Computed values

At the GGA-PBEsol level, ordered Mg<sub>0.5</sub>Zn<sub>0.5</sub>O (space group R3m, #160) (-1.5% uniaxial strain along [11-20]) shows a wavenumber of the lowest-lying optical phonon at the Brillouin zone centre (negative if imaginary) of 110.7 cm-1, a directionally averaged lattice thermal conductivity κ<sub>L</sub> at 300 K of 41.18 W m-1 K-1, an in-plane (⊥ c) lattice thermal conductivity at 300 K of 46.56 W m-1 K-1, a lattice thermal conductivity parallel to c (300 K) of 30.41 W m-1 K-1 and an orientation-averaged phonon thermal conductivity at 300 K for isotopically pure material of 44.86 W m-1 K-1.
According to GGA-PBEsol, marcasite-type RuN<sub>2</sub> has a formation enthalpy of 0.17 eV atom⁻¹.
At the GGA-PBEsol level, Sb<sub>2</sub>O<sub>2</sub>S (space group C2/c, #15) shows a V/N of 18.6 A^3/atom.
According to HSE, BaPdZn<sub>2</sub> (space group R-3m, #166) (+1.2% biaxial strain in the (0001) plane) has an average DOS within approximately ±0.2 eV of the Fermi level of 0.499 states/eV per atom, a ⟨v<sub>F</sub>⟩ of 5.985 10⁵ m/s, a strain energy E<sub>s</sub> of 2.648 meV per atom and a mean in-plane normal stress in the tension-positive convention of 1.517 GPa.
At the HSE level, Cu2GaBTe4 (space group I-4) (-0.5% uniaxial strain along [100]) shows a calculated E<sub>g</sub> (direct) of 1.862 eV.
According to DFT-LDA, AgNCO (space group P2<sub>1</sub>/m, #11) (-4.5% uniaxial strain along [100]) (remark: doubtful: it relaxed to a cell whose proportions differ from the given one's by over 8%) has a strain energy E<sub>s</sub> of 3.695 meV per atom and a uniaxial stress (+ tensile, − compressive) of -1.975 GPa.
In experiments on GaAl2N3 (alloy, P63mc), the band gap is 4.87 eV (film, optical transmittance and reflectance). At the WC level, GaAl<sub>2</sub>N<sub>3</sub> (space group I4/mmm, #139) (at 20 GPa) shows a calculated band-gap energy of 3.07 eV.
According to MACE-MPA-0 (machine-learned potential), ordered Ge<sub>0.3</sub>Si<sub>0.7</sub> (space group I-4m2, #119) has a V/N of 21.2 A^3/atom.
Measurements on unstrained Ta2Ni (C16, I4/mcm) find a band gap of 0 eV (a metal, no gap). At the HSE level, CuAl2-type Ta<sub>2</sub>Ni (space group I4/mcm, #140) (+2% biaxial strain in the (100) plane, other dimensions held) shows a calculated band-gap energy of 0.00 eV.
According to rev-vdW-DF2, Ti<sub>2</sub>GaN (space group R-3m, #166) has a V/N of 12.9 A^3/atom.
According to GGA-PBEsol, Ta<sub>2</sub>AuAl (space group P4/mmm, #123) has an average DOS within approximately ±0.2 eV of the Fermi level of 0.532 states/eV per atom, a ⟨v<sub>F</sub>⟩ of 4.198 10⁵ m/s, a VRH shear modulus G of 78.37 GPa, an isotropic Young's modulus in the Voigt–Reuss–Hill (VRH) scheme of 206.8 GPa, a single-crystal elastic constant C11 of 340.0 GPa and a single-crystal elastic constant C12 of 90.29 GPa.
According to GGA-PBEsol, IrRh2Te3S6 (space group C2/m) has a formation enthalpy of -0.32 eV atom⁻¹.
At the rVV10 level, ordered ZrS<sub>1.5</sub>Te<sub>0.5</sub> (space group P3m1, #156) (on the lattice of Pt2S3Te) (remark: without LO-TO splitting) shows a highest-frequency Γ mode without LO–TO splitting of 352 cm-1.
According to HSE, Sr<sub>3</sub>TaVO<sub>8</sub> (space group R3m, #160) (remark: without LO-TO splitting) has a highest-frequency Γ mode without LO–TO splitting of 939 cm-1.
At the r²SCAN level, HfCo<sub>2</sub>Cu (space group P4/mmm, #123) shows a formation enthalpy of -0.10 eV atom⁻¹.
At the HSE level, Mg<sub>2</sub>CdSnS<sub>4</sub> (space group R3m, #160) shows a formation enthalpy of -1.01 eV atom⁻¹.
Measurements on Cs2AgBiCl6 (Fm-3m) find a C11 of 42.8 GPa (single crystal, 293 K, Brillouin light scattering) and a C12 of 21.2 GPa (single crystal, 293 K, Brillouin light scattering). At the GGA-PBEsol level, Cs2AgBiCl6 double perovskite (space group Fm-3m) shows a hole effective mass m<sub>h</sub>* harmonically averaged over directions of 0.393 mₑ, a VRH shear modulus G of 10.07 GPa, an isotropic Young's modulus in the Voigt–Reuss–Hill (VRH) scheme of 27.20 GPa, a single-crystal elastic constant C11 of 48.79 GPa and a single-crystal elastic constant C12 of 20.88 GPa.
At the sX-LDA level, BeZn<sub>5</sub>S<sub>3</sub>Te<sub>3</sub> (space group P3m1, #156) shows a calculated band-gap energy of 0.98 eV.
Experiment gives GeSe (Pnma) a volume of 22.91 Å³/atom (diffraction). At the vdW-DF3-opt2 level, GeSe (space group R-3m, #166) shows a V/N of 23.8 A^3/atom.
According to r²SCAN, MoRh2Al (space group P4/mmm) has an average DOS within approximately ±0.2 eV of the Fermi level of 0.339 states/eV per atom and a ⟨v<sub>F</sub>⟩ of 5.722 10⁵ m/s.
According to DFT-LDA, NiIr<sub>2</sub> (space group P-3m1, #164) has a V/N of 12.7 A^3/atom.
At the r²SCAN level, V2NbFe (space group Fm-3m) shows a D<sub>calc</sub> of 7.801 g/cm³, a mean nearest-neighbour distance of 2.588 angstrom, a lattice constant a of 5.976 angstrom and a ⟨d<sub>NN</sub>⟩ (Nb site, 8-fold coordination) of 2.588 angstrom.
At the HISS level, Cu<sub>2</sub>AlSi<sub>2</sub> (space group P-3m1, #164) (remark: without LO-TO splitting) shows a highest-frequency Γ mode without LO–TO splitting of 305 cm-1.
According to r²SCAN, BeZnSe<sub>2</sub> (space group R3m, #160) (+3% uniaxial strain along [0001], other dimensions held) has a calculated band-gap energy of 2.61 eV.